crystal  symmetry  case  experiment  functional  remark  result
BiZnBaAs  I4/mmm  native As interstitial  -  r2SCAN+rVV10  -  binding energy of one added As atom -1.13 eV; volume that one added As atom takes up 29.0 Å³; change of the cell's net moment with one As atom added 0.00 μB
YZnAsO  P4/nmm  -  -  r2SCAN+rVV10  -  density 5.99 g/cm³; energy above competing phases -39 meV/atom; cohesive energy 5.04 eV/atom
Cu8Sr7BaF32  I422  -  -  r2SCAN+U  the magnetic order is undecided  largest atomic moment 0.79 μB; magnetisation 0.00 T; lead of parallel spins over the best other order -1 meV per magnetic atom
Gd8Al7SbO24  P-1  -  -  DFT (r2SCAN)  -  volume 11.0 Å³ per atom
Mg2C  Fm-3m  interstitial C  -  the study of a defect (r2SCAN, against HSE06's band edges, with one trapped carrier's self-interaction removed)  -  defect's formation energy in mid-gap, under the growth that favours it 1.57 eV; interstitial's formation energy in mid-gap, from its element 1.57 eV
Pd3Te2  Cmcm  -  -  rev-vdW-DF2  -  magnetic moment 0.00 μB per atom
tetragonal lanthanum vanadate  I41/amd  -  -  HSE06 (on a learned potential's structures, which DFT didn't relax again where its forces were small, with any size correction from that potential's own relaxations, and in HSE06's lattice)  -  migration barrier for interstitial Cu along the easiest path, by HSE06 0.083 eV
zinc-blende indium(III) phosphide  F-43m  Se-for-P substitution  -  a hydrogen-like model (on r2SCAN+rVV10's band mass)  a hydrogen-like estimate  defect's donor level by HSE06, below the conduction-band bottom 0.01 eV; defect's deepest level by HSE06, from the nearer band edge 0.01 eV
Na2BaSi4  Ima2  -  volume = 26.21 Å³/atom (296 K, diffraction)  hybrid DFT (HSE06)  -  volume 26.1 Å³ per atom
HfTeO5  P21/c  -  -  DFT (r2SCAN)  -  volume 12.1 Å³ per atom
β-gallium oxyhydroxide  -  -  GaO(OH) (Pnma): band gap = 5.27 eV (film); GaO(OH) (α, Pnma): optical gap = 5.27 eV (direct allowed transition, sol-gel dip-coated film on quartz, UV-VIS absorption)  hybrid DFT (HSE06)  -  calculated least direct gap 5.21 eV; calculated band gap with spin-orbit coupling 5.21 eV
digallium tritelluride (010) surface  Cc  -  -  band alignment (HSE06, as a correction to r2SCAN+rVV10)  -  margin for making hydrogen at pH 7 by HSE06 0.27 eV; margin for making oxygen at pH 7 by HSE06 -0.20 eV; limiting margin for splitting neutral water by HSE06 at the most stable face -0.20 eV